Computed values

Crystal, Space group, System, experimental value, Theory, Remark, Result
MgZn4O5, "P6_3mc, hexagonal", -, -, DFT (PBEsol), -, average electron effective mass 0.19 m_0
Cu2Sb-type Mn2Sb, -, uniaxially strained by +1.5% along [001], unstrained Mn2Sb (P4/nmm): volume 18.17 Å³/atom (diffraction), DFT (PBE), -, cell volume per atom 16.5 Å3/atom
HfSi5N8, "Pm, monoclinic", -, -, vdW-DF-C09, -, directionally averaged hole effective mass (harmonic mean) 1.125 m_0
ZrNb2MoN4, "P3m1, trigonal", -, -, DFT (LDA), -, electronic density of states near the Fermi level (within about 0.2 eV) 0.324 states/eV per atom
CoCu2In, "P2/m, monoclinic", keeping the CoCu2Al lattice, -, DFT (PBE), -, nearest-neighbor distance averaged over all atoms 2.481 Å; average distance from the In site to its 14 nearest neighbors 2.677 Å
Mn4SnN4, P-43m, -, -, DFT (PBE), doubtful: it includes the strain energy of another functional's geometry, ΔHf -0.03 eV per atom
HfNb, "Cm, monoclinic", -, -, DFT (PBEsol), -, average distance from the Nb site to its 12 nearest neighbors 3.030 Å
MgSnN2, "P3m1, trigonal", -, "MgSnN2 (alloy, Fm-3m): band gap 2.3 eV", hybrid DFT (HSE06), -, computed band gap Eg 0.63 eV
AgCuSn2, "P-6m2, hexagonal", -, -, PET-OMat-S (machine-learned potential), -, wavenumber of the lowest-lying optical phonon at the Brillouin zone centre (negative if imaginary) 49.41 cm^-1
AlIn3As4, "P-43m, cubic", -, -, DFT (PBEsol), -, wavenumber of the lowest-lying optical phonon at the Brillouin zone centre (negative if imaginary) 47.67 cm^-1
TiSiO4, "P2/c, monoclinic", -, -, LDA (VWN), -, computed band gap Eg 2.49 eV
BiRuLa2O6, "R3, rhombohedral", -, -, SevenNet-0 (machine-learned potential), without LO-TO splitting, highest-frequency Γ mode without LO–TO splitting 470 cm^-1